Calculations on K2Li2SeTe [No. 99] with HISS (remark: without LO-TO splitting) yield a highest-frequency Γ mode without LO–TO splitting of 355 cm⁻¹.

As measured, unstrained CdO (rocksalt, Fm-3m) has a highest zone-centre phonon of 262 cm⁻¹ (infrared measurements). Calculations on rock-salt cadmium oxide (uniaxial [001] strain of -1.6%) with PBEsol (remark: without LO-TO splitting) yield a highest-frequency Γ mode without LO–TO splitting of 298 cm⁻¹.

Calculations on CdSn2I6 [No. 12] (uniaxial [100] strain of -0.5%) with rVV10 (remark: without LO-TO splitting) yield a highest-frequency Γ mode without LO–TO splitting of 131 cm⁻¹.

Calculations on HfTi2V6Mn3 [Immm] with r2SCAN (remark: without LO-TO splitting) yield a highest-frequency Γ mode without LO–TO splitting of 315 cm⁻¹.